DFT results

- HgK2Se2 [I4/mmm, no. 139]: HSE lattice thermal conductivity in its best direction at 300 K by the Boltzmann equation in HSE06 1.30 W/(m K)
- Lu2O2CN2 [P-3m1, no. 164], temperature: 300: HSE lattice thermal conductivity in its best direction at 300 K by the Boltzmann equation in HSE06 6.84 W/(m K), mean lattice thermal conductivity with one isotope of each element at 300 K by the Boltzmann equation in HSE06 6.39 W/(m K), share of the heat-carrying phonons' scattering that is by four-phonon collisions at 300 K by the Boltzmann equation in HSE06 13.8 %, free path beyond which half of the heat is carried at 300 K by the Boltzmann equation in HSE06 21.4 nm, lattice thermal conductivity along a at 300 K by the Boltzmann equation in HSE06 6.84 W/(m K), lattice thermal conductivity along b at 300 K by the Boltzmann equation in HSE06 6.84 W/(m K)
- BeAg2SiTe4 [I-4, no. 82], temperature: 300: HSE lattice thermal conductivity in its best direction at 300 K by the Boltzmann equation in HSE06 1.96 W/(m K), mean lattice thermal conductivity with one isotope of each element at 300 K by the Boltzmann equation in HSE06 1.89 W/(m K), share of the heat-carrying phonons' scattering that is by four-phonon collisions at 300 K by the Boltzmann equation in HSE06 17.1 %, free path beyond which half of the heat is carried at 300 K by the Boltzmann equation in HSE06 78.0 nm, lattice thermal conductivity along a at 300 K by the Boltzmann equation in HSE06 1.96 W/(m K), lattice thermal conductivity along b at 300 K by the Boltzmann equation in HSE06 1.96 W/(m K)
- Zn4SeS3 [R3m, no. 160]: HSE lattice thermal conductivity in its best direction at 300 K by the Boltzmann equation in HSE06 18.85 W/(m K)
- chalcopyrite SnMgAs2 [I-42d, no. 122]: HSE lattice thermal conductivity in its best direction at 300 K by the Boltzmann equation in HSE06 14.53 W/(m K)
- Pt2KS3 [R-3m, no. 166]: HSE lattice thermal conductivity in its best direction at 300 K by the Boltzmann equation in HSE06 4.24 W/(m K)
- GaCo4CuSe8 [F-43m, no. 216]: HSE lattice thermal conductivity in its best direction at 300 K by the Boltzmann equation in HSE06 13.77 W/(m K)
- orthorhombic lanthanum rhodate, temperature: 300: HSE lattice thermal conductivity in its best direction at 300 K by the Boltzmann equation in HSE06 6.76 W/(m K), mean lattice thermal conductivity with one isotope of each element at 300 K by the Boltzmann equation in HSE06 6.28 W/(m K), share of the heat-carrying phonons' scattering that is by four-phonon collisions at 300 K by the Boltzmann equation in HSE06 6.7 %, free path beyond which half of the heat is carried at 300 K by the Boltzmann equation in HSE06 32.7 nm, lattice thermal conductivity along a at 300 K by the Boltzmann equation in HSE06 6.22 W/(m K), lattice thermal conductivity along b at 300 K by the Boltzmann equation in HSE06 5.80 W/(m K); vs measured: thermal conductivity = 1.5 W/(m K) (GdFeO3 type, polycrystal, 300 K)
- ZnMg2O3 [P-3m1, no. 164], temperature: 300: HSE lattice thermal conductivity in its best direction at 300 K by the Boltzmann equation in HSE06 13.74 W/(m K), mean lattice thermal conductivity with one isotope of each element at 300 K by the Boltzmann equation in HSE06 12.52 W/(m K), share of the heat-carrying phonons' scattering that is by four-phonon collisions at 300 K by the Boltzmann equation in HSE06 9.1 %, free path beyond which half of the heat is carried at 300 K by the Boltzmann equation in HSE06 12.9 nm, lattice thermal conductivity along a at 300 K by the Boltzmann equation in HSE06 13.74 W/(m K), lattice thermal conductivity along b at 300 K by the Boltzmann equation in HSE06 13.74 W/(m K)
- bismuth nickel manganese oxide [C2/c, no. 15], temperature: 300: HSE (remark: without scattering by spins) lattice thermal conductivity in its best direction at 300 K by the Boltzmann equation in HSE06 2.38 W/(m K), mean lattice thermal conductivity with one isotope of each element at 300 K by the Boltzmann equation in HSE06 2.35 W/(m K), lattice thermal conductivity along a at 300 K by the Boltzmann equation in HSE06 2.36 W/(m K), lattice thermal conductivity along b at 300 K by the Boltzmann equation in HSE06 2.38 W/(m K), lattice thermal conductivity along c at 300 K by the Boltzmann equation in HSE06 2.31 W/(m K)
- CuZn2GaS4 [I-42m]: HSE lattice thermal conductivity in its best direction at 300 K by the Boltzmann equation in HSE06 15.52 W/(m K), rise in the lattice thermal conductivity in HSE06 at 300 K with one isotope of each element 1.4 %
- Sc2Ba2O5 [Ima2, no. 46], temperature: 300: HSE lattice thermal conductivity in its best direction at 300 K by the Boltzmann equation in HSE06 3.44 W/(m K), mean lattice thermal conductivity with one isotope of each element at 300 K by the Boltzmann equation in HSE06 2.92 W/(m K), share of the heat-carrying phonons' scattering that is by four-phonon collisions at 300 K by the Boltzmann equation in HSE06 10.8 %, free path beyond which half of the heat is carried at 300 K by the Boltzmann equation in HSE06 45.7 nm, lattice thermal conductivity along a at 300 K by the Boltzmann equation in HSE06 2.51 W/(m K), lattice thermal conductivity along b at 300 K by the Boltzmann equation in HSE06 2.81 W/(m K)
- GaMg2AsN4 [Pmn21, no. 31]: HSE lattice thermal conductivity in its best direction at 300 K by the Boltzmann equation in HSE06 68.62 W/(m K)
- Lu2S3 [R-3c], temperature: 300: HSE lattice thermal conductivity in its best direction at 300 K by the Boltzmann equation in HSE06 7.31 W/(m K), mean lattice thermal conductivity with one isotope of each element at 300 K by the Boltzmann equation in HSE06 6.34 W/(m K), share of the heat-carrying phonons' scattering that is by four-phonon collisions at 300 K by the Boltzmann equation in HSE06 6.2 %, free path beyond which half of the heat is carried at 300 K by the Boltzmann equation in HSE06 117.1 nm, lattice thermal conductivity along a at 300 K by the Boltzmann equation in HSE06 5.84 W/(m K), lattice thermal conductivity along b at 300 K by the Boltzmann equation in HSE06 5.84 W/(m K)
- InLuO3 [P63cm, no. 185], temperature: 300: HSE lattice thermal conductivity in its best direction at 300 K by the Boltzmann equation in HSE06 9.62 W/(m K), mean lattice thermal conductivity with one isotope of each element at 300 K by the Boltzmann equation in HSE06 8.81 W/(m K), share of the heat-carrying phonons' scattering that is by four-phonon collisions at 300 K by the Boltzmann equation in HSE06 4.2 %, free path beyond which half of the heat is carried at 300 K by the Boltzmann equation in HSE06 96.2 nm, lattice thermal conductivity along a at 300 K by the Boltzmann equation in HSE06 8.39 W/(m K), lattice thermal conductivity along b at 300 K by the Boltzmann equation in HSE06 8.39 W/(m K)
- AlInCd3O6 [R3m, no. 160], temperature: 300: HSE lattice thermal conductivity in its best direction at 300 K by the Boltzmann equation in HSE06 9.68 W/(m K), mean lattice thermal conductivity with one isotope of each element at 300 K by the Boltzmann equation in HSE06 7.68 W/(m K), share of the heat-carrying phonons' scattering that is by four-phonon collisions at 300 K by the Boltzmann equation in HSE06 10.9 %, free path beyond which half of the heat is carried at 300 K by the Boltzmann equation in HSE06 28.4 nm, lattice thermal conductivity along a at 300 K by the Boltzmann equation in HSE06 9.68 W/(m K), lattice thermal conductivity along b at 300 K by the Boltzmann equation in HSE06 9.68 W/(m K)
- monoclinic Cu2GeS3 [Cc], temperature: 300: HSE lattice thermal conductivity in its best direction at 300 K by the Boltzmann equation in HSE06 4.44 W/(m K), mean lattice thermal conductivity with one isotope of each element at 300 K by the Boltzmann equation in HSE06 3.90 W/(m K), share of the heat-carrying phonons' scattering that is by four-phonon collisions at 300 K by the Boltzmann equation in HSE06 12.9 %, free path beyond which half of the heat is carried at 300 K by the Boltzmann equation in HSE06 112.3 nm, lattice thermal conductivity along a at 300 K by the Boltzmann equation in HSE06 4.14 W/(m K), lattice thermal conductivity along b at 300 K by the Boltzmann equation in HSE06 3.71 W/(m K); vs measured: thermal conductivity = 1.2 W/(m K) (polycrystal, 298 K)
- GaGeO3 [P-31m, no. 162], temperature: 300: HSE lattice thermal conductivity in its best direction at 300 K by the Boltzmann equation in HSE06 44.32 W/(m K), mean lattice thermal conductivity with one isotope of each element at 300 K by the Boltzmann equation in HSE06 38.36 W/(m K), share of the heat-carrying phonons' scattering that is by four-phonon collisions at 300 K by the Boltzmann equation in HSE06 2.8 %, free path beyond which half of the heat is carried at 300 K by the Boltzmann equation in HSE06 282.1 nm, lattice thermal conductivity along a at 300 K by the Boltzmann equation in HSE06 44.32 W/(m K), lattice thermal conductivity along b at 300 K by the Boltzmann equation in HSE06 44.32 W/(m K)
- barium tritelluride [P-421m, no. 113]: HSE lattice thermal conductivity in its best direction at 300 K by the Boltzmann equation in HSE06 0.66 W/(m K)
- HgMgS2 [P-4m2, no. 115], temperature: 300: HSE lattice thermal conductivity in its best direction at 300 K by the Boltzmann equation in HSE06 4.11 W/(m K), mean lattice thermal conductivity with one isotope of each element at 300 K by the Boltzmann equation in HSE06 3.54 W/(m K), share of the heat-carrying phonons' scattering that is by four-phonon collisions at 300 K by the Boltzmann equation in HSE06 27.0 %, free path beyond which half of the heat is carried at 300 K by the Boltzmann equation in HSE06 13.7 nm, lattice thermal conductivity along a at 300 K by the Boltzmann equation in HSE06 4.11 W/(m K), lattice thermal conductivity along b at 300 K by the Boltzmann equation in HSE06 4.11 W/(m K)
- AlYTeO6 [P-31c, no. 163], temperature: 300: HSE lattice thermal conductivity in its best direction at 300 K by the Boltzmann equation in HSE06 12.70 W/(m K), mean lattice thermal conductivity with one isotope of each element at 300 K by the Boltzmann equation in HSE06 11.79 W/(m K), share of the heat-carrying phonons' scattering that is by four-phonon collisions at 300 K by the Boltzmann equation in HSE06 2.4 %, free path beyond which half of the heat is carried at 300 K by the Boltzmann equation in HSE06 45.8 nm, lattice thermal conductivity along a at 300 K by the Boltzmann equation in HSE06 12.70 W/(m K), lattice thermal conductivity along b at 300 K by the Boltzmann equation in HSE06 12.70 W/(m K)
- Ca3SbBO3 [P63/mmc, no. 194], temperature: 300: HSE lattice thermal conductivity in its best direction at 300 K by the Boltzmann equation in HSE06 2.40 W/(m K), mean lattice thermal conductivity with one isotope of each element at 300 K by the Boltzmann equation in HSE06 2.16 W/(m K), share of the heat-carrying phonons' scattering that is by four-phonon collisions at 300 K by the Boltzmann equation in HSE06 17.7 %, free path beyond which half of the heat is carried at 300 K by the Boltzmann equation in HSE06 13.8 nm, lattice thermal conductivity along a at 300 K by the Boltzmann equation in HSE06 1.98 W/(m K), lattice thermal conductivity along b at 300 K by the Boltzmann equation in HSE06 1.98 W/(m K)
- PdTeBr2 [P-1, no. 2], temperature: 300: HSE06+D3 lattice thermal conductivity in its best direction at 300 K by the Boltzmann equation in HSE06 3.07 W/(m K), mean lattice thermal conductivity with one isotope of each element at 300 K by the Boltzmann equation in HSE06 1.73 W/(m K), share of the heat-carrying phonons' scattering that is by four-phonon collisions at 300 K by the Boltzmann equation in HSE06 9.0 %, free path beyond which half of the heat is carried at 300 K by the Boltzmann equation in HSE06 16.4 nm, lattice thermal conductivity along a at 300 K by the Boltzmann equation in HSE06 1.54 W/(m K), lattice thermal conductivity along b at 300 K by the Boltzmann equation in HSE06 2.46 W/(m K)
- ZnCu2GeTe3S [Cm, no. 8], temperature: 300: HSE lattice thermal conductivity in its best direction at 300 K by the Boltzmann equation in HSE06 5.95 W/(m K), mean lattice thermal conductivity with one isotope of each element at 300 K by the Boltzmann equation in HSE06 5.58 W/(m K), share of the heat-carrying phonons' scattering that is by four-phonon collisions at 300 K by the Boltzmann equation in HSE06 12.1 %, free path beyond which half of the heat is carried at 300 K by the Boltzmann equation in HSE06 92.9 nm, lattice thermal conductivity along a at 300 K by the Boltzmann equation in HSE06 5.71 W/(m K), lattice thermal conductivity along b at 300 K by the Boltzmann equation in HSE06 5.95 W/(m K)
- Sr6ScAlB6O18 [R-3, no. 148], temperature: 300: HSE lattice thermal conductivity in its best direction at 300 K by the Boltzmann equation in HSE06 2.96 W/(m K), mean lattice thermal conductivity with one isotope of each element at 300 K by the Boltzmann equation in HSE06 2.45 W/(m K), share of the heat-carrying phonons' scattering that is by four-phonon collisions at 300 K by the Boltzmann equation in HSE06 6.4 %, free path beyond which half of the heat is carried at 300 K by the Boltzmann equation in HSE06 20.5 nm, lattice thermal conductivity along a at 300 K by the Boltzmann equation in HSE06 2.17 W/(m K), lattice thermal conductivity along b at 300 K by the Boltzmann equation in HSE06 2.17 W/(m K)
- Ti2O(PO4)2 [C2/m]: HSE lattice thermal conductivity in its best direction at 300 K by the Boltzmann equation in HSE06 8.08 W/(m K)
- NaSb3O4Br2 [Amm2, no. 38], temperature: 300: HSE lattice thermal conductivity in its best direction at 300 K by the Boltzmann equation in HSE06 2.33 W/(m K), mean lattice thermal conductivity with one isotope of each element at 300 K by the Boltzmann equation in HSE06 1.81 W/(m K), share of the heat-carrying phonons' scattering that is by four-phonon collisions at 300 K by the Boltzmann equation in HSE06 13.2 %, free path beyond which half of the heat is carried at 300 K by the Boltzmann equation in HSE06 8.9 nm, lattice thermal conductivity along a at 300 K by the Boltzmann equation in HSE06 2.31 W/(m K), lattice thermal conductivity along b at 300 K by the Boltzmann equation in HSE06 2.33 W/(m K)
- SnMgBi2O6 [P21/c, no. 14], temperature: 300: HSE lattice thermal conductivity in its best direction at 300 K by the Boltzmann equation in HSE06 1.38 W/(m K), mean lattice thermal conductivity with one isotope of each element at 300 K by the Boltzmann equation in HSE06 1.30 W/(m K), share of the heat-carrying phonons' scattering that is by four-phonon collisions at 300 K by the Boltzmann equation in HSE06 33.2 %, free path beyond which half of the heat is carried at 300 K by the Boltzmann equation in HSE06 1.6 nm, lattice thermal conductivity along a at 300 K by the Boltzmann equation in HSE06 1.26 W/(m K), lattice thermal conductivity along b at 300 K by the Boltzmann equation in HSE06 1.27 W/(m K)
- smithsonite (zinc carbonate) [R-3c, no. 167], temperature: 300: HSE lattice thermal conductivity in its best direction at 300 K by the Boltzmann equation in HSE06 4.33 W/(m K), mean lattice thermal conductivity with one isotope of each element at 300 K by the Boltzmann equation in HSE06 4.31 W/(m K), share of the heat-carrying phonons' scattering that is by four-phonon collisions at 300 K by the Boltzmann equation in HSE06 9.4 %, free path beyond which half of the heat is carried at 300 K by the Boltzmann equation in HSE06 10.3 nm, lattice thermal conductivity along a at 300 K by the Boltzmann equation in HSE06 4.19 W/(m K), lattice thermal conductivity along b at 300 K by the Boltzmann equation in HSE06 4.19 W/(m K); vs measured: thermal conductivity = 3.31 W/(m K) (polycrystal, 99% dense, 308 K, measured on a machined disk)
- Zn2BaO3 [Cmc21, no. 36], temperature: 300: HSE lattice thermal conductivity in its best direction at 300 K by the Boltzmann equation in HSE06 3.93 W/(m K), mean lattice thermal conductivity with one isotope of each element at 300 K by the Boltzmann equation in HSE06 3.43 W/(m K), share of the heat-carrying phonons' scattering that is by four-phonon collisions at 300 K by the Boltzmann equation in HSE06 8.0 %, free path beyond which half of the heat is carried at 300 K by the Boltzmann equation in HSE06 43.3 nm, lattice thermal conductivity along a at 300 K by the Boltzmann equation in HSE06 2.77 W/(m K), lattice thermal conductivity along b at 300 K by the Boltzmann equation in HSE06 3.49 W/(m K)
- CdHgMg2S4 [I-42m, no. 121], temperature: 300: HSE lattice thermal conductivity in its best direction at 300 K by the Boltzmann equation in HSE06 5.88 W/(m K), mean lattice thermal conductivity with one isotope of each element at 300 K by the Boltzmann equation in HSE06 4.98 W/(m K), share of the heat-carrying phonons' scattering that is by four-phonon collisions at 300 K by the Boltzmann equation in HSE06 21.1 %, free path beyond which half of the heat is carried at 300 K by the Boltzmann equation in HSE06 26.0 nm, lattice thermal conductivity along a at 300 K by the Boltzmann equation in HSE06 5.88 W/(m K), lattice thermal conductivity along b at 300 K by the Boltzmann equation in HSE06 5.88 W/(m K)
- monoclinic scandium oxyfluoride [P21/c, no. 14]: HSE lattice thermal conductivity in its best direction at 300 K by the Boltzmann equation in HSE06 8.80 W/(m K)